At the GW (G0W0@r2SCAN) level, BiInS3 (R-3, no. 148) shows a calculated electronic band gap of 1.85 eV. Experimentally, BiInS3 (Pnma) has a band gap of 1.3 eV (film, 500 nm, optical absorption).